Calculated properties

| compound | symmetry | system | measured | method | remark | result |
|---|---|---|---|---|---|---|
| CuHf2NbRu2 | P4mm | - | - | WC | - | density of states N(E) averaged over approximately EF ± 0.2 eV 0.449 states/eV per atom |
| FePPd | P4/nmm | - | - | rev-vdW-DF2 | doubtful | average volume per atom 12.7 A^3/atom |
| CuMgZr | P4/nmm | on the lattice of MgZrAg | - | AM05 | - | density of states N(E) averaged over approximately EF ± 0.2 eV 0.472 states/eV per atom |
| Al8NP7 | P-4m2 | - | - | GGA-PBEsol | doubtful | relative permittivity εr (electronic contribution, averaged over directions) 8.536; mean phonon thermal conductivity κph at a temperature of 300 K 40.72 W m⁻¹ K⁻¹; lattice contribution to the thermal conductivity normal to the c axis at 300 K 41.14 W m⁻¹ K⁻¹; κL along the c axis at 300 K 39.88 W m⁻¹ K⁻¹; mean κ_lat of the monoisotopic crystal at T = 300 K 40.72 W m⁻¹ K⁻¹; long-wavelength index of refraction (isotropic average) 2.922 |
| N | P-1 | at 2 GPa | N2 (Pa-3): optical gap = 8.5 eV (film, 6 K, VUV absorption) | HSE06+D3 | - | computed minimum direct band gap 9.045 eV |
| HgMgS2 | P-4m2 | -3% uniaxial strain along [100] | - | WC | - | computed minimum direct band gap 1.017 eV |
| CaClI | C2/m | +3% uniaxial strain along [001] | - | r²SCAN+D3(BJ) | - | strain energy 3.056 meV atom⁻¹; stress along the uniaxial loading direction (positive for tension) 0.947 GPa |
| TiCuCoAl | F-43m | - | - | HSE | - | Hill-averaged Poisson ratio 0.337; polycrystalline longitudinal sound velocity 6.298 km/s; speed of sound (shear waves, polycrystal) 3.121 km/s; θD from the mean sound velocity 447.3 K |
| La3NOSe2 | C2/m | - | - | N12 | doubtful: it includes the strain energy of another functional's geometry | ΔEf -2.22 eV/atom |
| FeSbO4 (iron antimonate) | Cmmm | - | - | PBEsol+U+SOC | - | net spin moment 0.83 Bohr magnetons per atom |
| Hg5MgSe2Te4 | Cm | at 2 GPa | - | r²SCAN+rVV10 | - | average volume per atom 31.1 A^3/atom |
| AgAu10Zn | C2/m | - | - | HSE | - | computed energy band gap 0.00 eV |
| In6PSb3As2 | C2 | - | - | PBE0 | - | average volume per atom 31.0 A^3/atom |
| As3Ga2In2Sb | Cm | - | - | HSE | - | computed energy band gap 0.37 eV |
| CoNbSi | F-43m | on the lattice of VCoSi | - | DD-RSH-CAM | - | computed minimum direct band gap 1.446 eV; largest on-site spin moment 0.000 μB |
| CsBiSeTe | R3m | - | - | HSE | - | computed minimum direct band gap 1.921 eV |
| LaYAgZn | P4mm | - | - | PET-MAD-S 1.6 (machine-learned potential) | - | Hill-averaged shear modulus GH 20.95 GPa; VRH-averaged elastic modulus E 55.65 GPa; C11 70.65 GPa; C12 44.19 GPa; C13 44.19 GPa; C33 81.04 GPa |
| RbCdYF6 | P312 | on the lattice of RbCdBiF6 | - | GGA-PBEsol | - | lowest zone-center optical phonon frequency (negative if imaginary) 62.88 cm-1; relative permittivity εr (electronic contribution, averaged over directions) 2.037; long-wavelength index of refraction (isotropic average) 1.427; optical anisotropy Δn (ne − no) -0.076 |
| Al3Ru2 | I4/mmm | - | - | LDA | - | density of states N(E) averaged over approximately EF ± 0.2 eV 0.274 states/eV per atom |
| CNTa2 | P-3m1 | - | - | GGA-PBEsol | - | ΔEf -0.69 eV/atom |
| CuAg3In | Cm | - | - | r²SCAN | - | ΔEf 0.02 eV/atom |
| B2BaS6Si | P1 | - | - | WC | - | computed minimum direct band gap 2.758 eV |
| CdMgO2 | Pmmn | - | - | MACE-MPA-0 (machine-learned potential) | - | Hill-averaged shear modulus GH 62.42 GPa; VRH-averaged elastic modulus E 161.8 GPa; Hill-averaged Poisson ratio 0.296; polycrystalline longitudinal sound velocity 6.001 km/s; speed of sound (shear waves, polycrystal) 3.228 km/s; θD from the mean sound velocity 472.8 K |
| Au2Ti | I4/mmm | -1.2% biaxial strain in the (100) plane | unstrained Au2Ti (I4/mmm): volume = 16.74 Å³/atom (diffraction) | GGA-PBEsol | - | average volume per atom 16.4 A^3/atom |